Simulation summary

rhombohedral InFe3O6 in R3, +1.5% isotropic strain within the (0001) plane / PET-OMat-S (machine-learned potential) / mean atomic volume: 11.4 Å3/atom
trigonal In3GaSe4 in P3m1, +2% strain applied along the [1-100] axis / MACE-MPA-0+D3(BJ) (machine-learned potential) / mean atomic volume: 29.2 Å3/atom
demicheleite-(Br) (BiSBr) in Pnma, +2.4% uniaxial strain along [001] / PBE+D3(BJ) / mean atomic volume: 27.0 Å3/atom [experiment: unstrained BiSBr (Pnma): volume 26.00 Å³/atom (diffraction)]
CdZn2Te3 in P3m1 / PET-OMat-S+D3(BJ) (machine-learned potential) / mean atomic volume: 30.3 Å3/atom
tetragonal LaMnPS in P4/nmm / MACE-MPA-0 (machine-learned potential) (remark: doubtful: it relaxed to a cell whose proportions differ from the given one's by over 8%) / mean atomic volume: 18.5 Å3/atom
tetragonal InSr2VO6 in P4/mmm / PET-MAD-S 1.6 (machine-learned potential) / mean atomic volume: 12.8 Å3/atom
wurtzite CdTe in P63mc / PBE+D3 / mean atomic volume: 34.4 Å3/atom [experiment: CdTe (F-43m): volume 34.01 Å³/atom (diffraction)]
rhombohedral LaN3O6 in R3m, -1.2% isotropic strain within the (0001) plane / MACE-MPA-0 (machine-learned potential) (remark: doubtful: it relaxed to a cell whose proportions differ from the given one's by over 8%) / mean atomic volume: 13.9 Å3/atom
TiNb2TaO8 in Pm / DFT-r2SCAN / mean atomic volume: 11.5 Å3/atom
orthorhombic BaSi in Cmcm, +1.5% isotropic strain within the (001) plane / DFT-PBEsol / mean atomic volume: 31.2 Å3/atom [experiment: unstrained BaSi (Cmcm): volume 30.97 Å³/atom (diffraction)]
cubic MgTiO3 in Pm-3m / DFT-PBEsol / mean atomic volume: 11.0 Å3/atom [experiment: MgTiO3 (R-3): volume 10.25 Å³/atom (diffraction)]
rhombohedral NaSn2As2 in R-3m, +0.5% isotropic strain within the (0001) plane / BLYP / mean atomic volume: 29.6 Å3/atom [experiment: unstrained NaSn2As2 (R-3m): volume 25.55 Å³/atom (diffraction)]